DFT results

HSE06+D3 predicts that C₉H₄IN₃S₂ (P2₁/c, No. 14) has a volume of 14 Å³/atom.
rVV10 predicts that TaNbSe (tantalum niobium selenide) (Imma, No. 74) has a volume of 20 Å³/atom.
MACE-MPA-0 (machine-learned potential) predicts that In2PbFeCl6 (R-3) (-0.8% uniaxial strain along [11-20]) has a volume of 29 Å³/atom.
r²SCAN predicts that β-cristobalite SiO₂ (I4̄2d, No. 122) has a volume of 15 Å³/atom. When SiO2 (P3221) is measured, the volume is 12.57 Å³/atom (diffraction).
GGA-PBEsol gives wurtz-stannite Ag₂HgGeS₄ (Pmn2₁, No. 31) a volume of 22 Å³/atom.
GGA-PBEsol gives Zr₂Rh₄FeNi intermetallic (Cmmm, No. 65) a volume of 15 Å³/atom.
MACE-MPA-0 (machine-learned potential) predicts that CoNi₇ intermetallic (Fm3̄m, No. 225) (-1% equibiaxial strain in (001)) has a volume of 11 Å³/atom.
HSE gives Mg₃ZnSTeSe₂ (Amm2, No. 38) a volume of 26 Å³/atom.
r²SCAN+rVV10 gives Ti2GeAs3 (P-4m2) a volume of 17 Å³/atom.
r²SCAN gives In4Al3P4As3 (R3m) (at 1 GPa) a volume of 24 Å³/atom.
TM predicts that wurtzite HgTe (P63mc) has a volume of 35 Å³/atom. In the lab, HgTe (F-43m) shows a volume of 33.85 Å³/atom (diffraction).
GGA-PBEsol gives PtS (platinum sulfide) (P4₂/m, No. 84) (+2% equibiaxial strain in (100)) a volume of 17 Å³/atom. When unstrained PtS (P42/mmc) is measured, the volume is 18.36 Å³/atom (diffraction).
MACE-MPA-0 (machine-learned potential) predicts that CrRuP (Pnma) (at 2.5 GPa) (remark: doubtful: it relaxed to a cell whose proportions differ from the given one's by over 8%) has a volume of 13 Å³/atom.
GGA-PBEsol predicts that BaSb₂O₆ (P3̄1m, No. 162) has a volume of 16 Å³/atom. As measured, it has a volume of 15.59 Å³/atom (294 K, diffraction).
rVV10 predicts that La3Se4 (R-3m) has a volume of 32 Å³/atom. In the lab, La3Se4 (I-43d) shows a volume of 26.45 Å³/atom (diffraction).
PET-OMat-S (machine-learned potential) predicts that ZnS (zinc sulfide) (P6₃mc, No. 186) (+3% equibiaxial strain in (0001)) has a volume of 21 Å³/atom. Measurements on unstrained ZnS (16-layer polytype, P63mc) find a volume of 19.78 Å³/atom (diffraction).
MACE-MPA-0 (machine-learned potential) gives Hf4WIn3 (P4/mmm) a volume of 21 Å³/atom.
GGA-PBEsol gives Sr₂Ni₄Mg₃Zn₃ intermetallic (P6/mmm, No. 191) a volume of 18 Å³/atom.
HSE predicts that Co5Al4Ge (P4/mmm) (remark: doubtful) has a volume of 12 Å³/atom.
CHGNet 0.3.0 (machine-learned potential) predicts that infinite-layer SrCuO₂ (P4/mmm, No. 123) has a volume of 14 Å³/atom.
PET-MAD-S 1.6+D3(BJ) (machine-learned potential) gives demicheleite-(Br) (BiSBr) (+1.2% equibiaxial strain in (010)) a volume of 28 Å³/atom. As measured, unstrained BiSBr (Pnma) has a volume of 26.00 Å³/atom (diffraction).
PET-OMat-S (machine-learned potential) predicts that MgHg2ZnSe4 (R3m) has a volume of 28 Å³/atom.
r²SCAN+D3(BJ) gives TaPt₃Se₈ (tantalum platinum selenide) (C2/m, No. 12) (uniaxially strained by -0.8% along [001]) a volume of 22 Å³/atom.
PET-OMat-S (machine-learned potential) predicts that CdMoF6 (R-3) (-0.8% biaxial strain in the (0001) plane) (remark: doubtful: it relaxed to a cell whose proportions differ from the given one's by over 8%) has a volume of 17 Å³/atom.